Calculated properties

HSE06@PBE predicts that a 2D form of ordered GaTe0.5Se0.5 (P3m1, no. 156) (number of layers: 1) has a computed band gap E_g of 1.9 eV. In experiments on GaTe0.5Se0.5 (alloy, monoclinic, C2/m), the band gap is 1.8 eV (nanostructure, photoluminescence).